First-principles data

formula & space group & case & theory & remark & result & experiment \\
\hline
Ca2Rh intermetallic & I4/mmm & - & HSE & - & density of states within about 0.2 eV of the Fermi level 0.391 states/eV per atom; shear modulus (Hill average) 16.86 GPa; Young's modulus (Hill average) 42.87 GPa; energy relative to the Fm-3m structure -98.13 meV/atom; Poisson's ratio (Hill average) 0.272; longitudinal speed of sound in a polycrystal 3.805 km/s & - \\
IrRh6In intermetallic & P4/mmm & -1.5% uniaxial strain along [001] & PET-OMAD-S (machine-learned potential) & - & volume 14.1 Å³ per atom & - \\
Cu2NiMoO6 (copper nickel molybdenum oxide) & R3 & on the lattice of Mn2NiMoO6 & GGA-PBEsol & doubtful & largest spin moment on one atom 1.470 μB & - \\
Nb & Im-3m & -3% uniaxial strain along [001] & PBEsol+SOC & - & volume 17.6 Å³ per atom & unstrained Nb (Im-3m): volume = 18.56 Å³/atom (diffraction) \\
ordered Cd0.5Hg0.5S0.25Te0.75 & P3m1 & -1% biaxial strain in the (0001) plane & PBE0-1/3+SOC & - & calculated band gap 1.01 eV & - \\
TiVIr6 & P-6m2 & - & DFT-LDA & - & volume 13.7 Å³ per atom & - \\
CoAg7 intermetallic & I4/mmm & - & DFT-LDA & - & density of states within about 0.4 eV of the Fermi level 0.750 states/eV per atom; largest spin moment on one atom 1.511 μB & - \\
Mg4La2NdPd4 intermetallic & Immm & - & MACE-MPA-0 (machine-learned potential) & - & volume 22.9 Å³ per atom & - \\
BaSnS3 (barium tin sulfide) & Cmcm & - & GGA-PBEsol & - & energy of formation -1.13 eV per atom & - \\
CdIn4Se7 (cadmium indium selenide) & C2/c & - & r²SCAN & - & mean electron mass 0.11 electron masses & - \\
BSiPN4 & R3 & - & PET-OMat-S (machine-learned potential) & - & volume 11.9 Å³ per atom & - \\
Al6TeSe2S3 & P3m1 & - & DFT-LDA & - & energy of formation -0.72 eV per atom & - \\
InAl3O6 & C2/m & - & GGA-PBEsol & - & lowest optical phonon at the zone centre (negative if imaginary) 125.2 cm⁻¹; mean electronic relative permittivity 3.466; long-wavelength refractive index (mean over directions) 1.862 & - \\
tetragonal MoO2 & - & -1.5% biaxial strain in the (110) plane & r²SCAN & - & density of states within about 0.2 eV of the Fermi level 0.211 states/eV per atom; spin polarisation near the Fermi level 99.99 %; largest spin moment on one atom 1.386 μB; energy relative to the unstrained cell 10.57 meV/atom; mean in-plane stress, positive in tension -10.19 GPa & - \\
Ni2CuAl4 intermetallic & C2/m & - & HSEsol & - & volume 13.3 Å³ per atom & - \\
PtIn2GeO6 & R3 & +1.2% uniaxial strain along [0001] & GGA-PBEsol & - & volume 11.9 Å³ per atom & - \\